When KBiSSe (R3m) is calculated with PET-OMAD-S+D3(BJ) (machine-learned potential), the bulk modulus is 42 GPa.

We ran HISS on Zr4AlN2 (Cmcm) and found that its bulk modulus is 181 GPa.

We ran PBEsol on MgNb2Ir3 (P4/mmm) and found that its bulk modulus is 208 GPa.

Measurements on WO3 (P21/c) find a bulk modulus of 27 GPa. We ran r2SCAN on WO3 (Pm-3m) and found that its bulk modulus is 255 GPa.

We ran MACE-MPA-0 (machine-learned potential) on K2CuIrH6 (P-3m1) and found that its bulk modulus is 26 GPa.

We ran PBEsol on WTa2Ru5 (Fmm2) and found that its bulk modulus is 292 GPa.

We ran r²SCAN+rVV10 on MnPtSeS3 (Pm) (remark: not the ground state) and found that its bulk modulus is 39 GPa.

When FrK2AgAu2Bi2 (C2/m) is calculated with r2SCAN, the bulk modulus is 19 GPa.

We ran MACE-MPA-0+D3(BJ) (machine-learned potential) on LiAg3Cl4 (I-42m) and found that its bulk modulus is 32 GPa.

When Ti5As2S (Pbam) is calculated with PET-MAD-S 1.6 (machine-learned potential), the bulk modulus is 137 GPa.

We ran PET-MAD-S 1.6 (machine-learned potential) on InGaAl8As4Sb6 (Pm) and found that its bulk modulus is 55 GPa.

We ran MACE-MPA-0 (machine-learned potential) on TiCoAl2 (R3m) and found that its bulk modulus is 110 GPa.

When Fe7Co5PdNi (P4mm) is calculated with MACE-MPA-0 (machine-learned potential), the bulk modulus is 188 GPa.

When CsRb4I5 (R-3m) is calculated with PET-OMat-S (machine-learned potential), the bulk modulus is 9 GPa.

We ran PBEsol on LuHf2In5 (Cmmm) and found that its bulk modulus is 85 GPa.

We ran MACE-MPA-0 (machine-learned potential) on MgZrRhZn (F-43m) and found that its bulk modulus is 104 GPa.

When Mg3S2Te (Cm) is calculated with PET-MAD-S 1.6 (machine-learned potential), the bulk modulus is 49 GPa.

When LaCoPdSb2 (P4/nmm) is calculated with PBEsol, the bulk modulus is 116 GPa.

We ran MACE-MPA-0 (machine-learned potential) on LiCdPSe4 (I-4) and found that its bulk modulus is 19 GPa.

When PtSCl2 (P-1) is calculated with r²SCAN+rVV10, the bulk modulus is 23 GPa.

When Na5HCl4 (I4/mmm) is calculated with WC, the bulk modulus is 24 GPa.

When Sc5SnTe5 (C2/m) is calculated with PBEsol, the bulk modulus is 56 GPa.

When LaScO3 (R-3) is calculated with MACE-MPA-0 (machine-learned potential), the bulk modulus is 126 GPa.

When Cu3NiTeSe3 (R3m) is calculated with r2SCAN, the bulk modulus is 31 GPa.

When BaSrAg4Sn2S4Se4 (P2) is calculated with PET-OMAD-S (machine-learned potential), the bulk modulus is 38 GPa.

When AgInTe2 (I-42d) is measured, the bulk modulus is 29.6 GPa (chalcopyrite). When AgInTe2 (I-42d) is calculated with PET-MAD-S 1.6+D3(BJ) (machine-learned potential), the bulk modulus is 43 GPa.

As measured, HfGeO4 (I41/a) has a bulk modulus of 242 GPa (high-pressure angle-dispersive powder X-ray diffraction). We ran MACE-MPA-0 (machine-learned potential) on HfGeO4 (P21212) and found that its bulk modulus is 185 GPa.

We ran PET-MAD-S 1.6+D3(BJ) (machine-learned potential) on Ge2TeSSe2 (P2_1) and found that its bulk modulus is 14 GPa.

We ran SevenNet-0 (machine-learned potential) on HfZr5Sn2Ge (Amm2) and found that its bulk modulus is 103 GPa.

We ran SevenNet-l3i5+D3(BJ) (machine-learned potential) on TiP2O6F2 (P-3) and found that its bulk modulus is 23 GPa.

We ran SevenNet-l3i5 (machine-learned potential) on CsKSiF6 (F-43m) and found that its bulk modulus is 15 GPa.

When AgAuSn2Sb2 (P-4m2) is calculated with PBEsol, the bulk modulus is 71 GPa.